compound & symmetry & case & functional & remark & computed band gap [eV] & observed \\
\hline
In2SbBi & P4mm & +0.75% uniaxial strain along [100] & LDA & - & 0.00 & - \\
Bi1 Cs1 F6 & R-3 & under biaxial strain of -0.5% in the (0001) plane & HSE06@PBE & - & 5.07 & - \\
ordered SnS0.5Se0.5 & Amm2 & pressurized to 0.5 GPa & LDA & - & 0.35 & - \\
Mo1 Nb1 Se6 V2 & R3 & - & RPBE & doubtful & 0.00 & - \\
Zn8S5Se3 & P3m1 & +1% uniaxial strain along [1-100] & r2SCAN & - & 1.99 & - \\
WMoS4 & P-6m2 & +3% biaxial strain in the (0001) plane & optB88-vdW & - & 0.38 & unstrained WMoS4 (alloy, P63/mmc): band gap 1.4 eV (photoluminescence at ambient conditions) \\
wurtzite LiF & P63mc & - & LDA & - & 7.88 & LiF (Fm-3m): band gap 14.2 eV (bulk) \\
Ge1 O6 Si1 Zr1 & P2 & - & PBEsol & - & 4.57 & - \\
Al2 As2 In1 Sb1 & Imm2 & - & HSE06 & - & 1.40 & - \\
Hf2 O8 Si1 Ti1 & I-4m2 & - & HSE06 & - & 5.68 & - \\
ordered Cd0.5Hg0.5S & P3m1 & P3m1 ordered phase, 33% dissimilar pairs & PBE & - & 0.22 & - \\
Cu1 Pb2 Zr1 & P4/nmm & using the ZrCuSn2 cell parameters & r2SCAN & - & 0.00 & - \\
hcp Zn & P63/mmc & +2% uniaxial strain along [0001], other dimensions held & PBE & - & 0.00 & unstrained Zn (P63/mmc): band gap 0 eV (a metal, no gap) \\
Ga1 S1 & - & sheet & PW91 & - & 2.37 & - \\
Bi5AsSe3Te3 & P3m1 & - & LDA & doubtful: the k-points may have missed a band edge, or a crossing of bands & 0.24 & - \\
Ga3 P1 Sb2 & Imm2 & - & PBE0 & - & 1.67 & - \\
ordered In0.5Ga0.5N & P3m1 & - & PBE & - & 0.40 & In0.5Ga0.5N (alloy, wurtzite, P63mc): band gap 1.75 eV (film, 295 K, optical absorption) \\
Bi1 S4 Sb1 Sn1 & R3m & - & rSCAN & - & 0.65 & - \\
wurtzite AlAs & P63mc & uniaxially strained by +1.5% along [1-100] & GW (G0W0@PBEsol) & - & 2.17 & unstrained AlAs (cubic, F-43m): band gap 2.16 eV (indirect) \\
O2 Si1 & C2/c & uniaxially strained by +1.6% along [001] & HSE06@PBE & - & 7.40 & unstrained O2 Si1 (phase not stated): band gap 9.0 eV (indirect) \\
SnSiGe2 & R-3m & +2.25% biaxial strain in the (0001) plane, other dimensions held & TPSS & - & 0.00 & - \\
10H-ZnS & P63mc & under biaxial strain of +1.6% in the (10-10) plane & HSE06@PBE & - & 3.22 & unstrained ZnS (phase not stated): band gap 3.6 eV (300 K) \\
S4 Sn1 Ta1 & P2/m & using the TaPtS4 cell parameters & optB86b-vdW & - & 0.00 & - \\
Ca1 H1 Mg1 N1 & I41md & - & GW (G0W0@PBE) & - & 2.59 & - \\
ordered Hf0.5Ti0.5I4 & P2 & - & LDA & - & 0.93 & - \\
ordered Al1.5Ga0.5S3 & R3 & - & GW (G0W0@PBE) & - & 2.79 & - \\
Hf1 Se6 W1 Zr1 & P3m1 & - & PBE & - & 0.00 & - \\
I3 Pb1 Rb1 & Cmcm & - & HSE06 & - & 3.07 & - \\
ZnWO4 & P2/c & -1.5% uniaxial strain along [100] & HSE06@PBE & - & 4.74 & - \\
Ga2 S2 Te1 & I41md & - & HSE06@PBE & - & 2.89 & - \\
ZrTaN2 & P-3m1 & - & LAK & - & 0.00 & - \\
Bi1 P1 Te2 Th2 & P-4m2 & - & LAK & - & 0.00 & - \\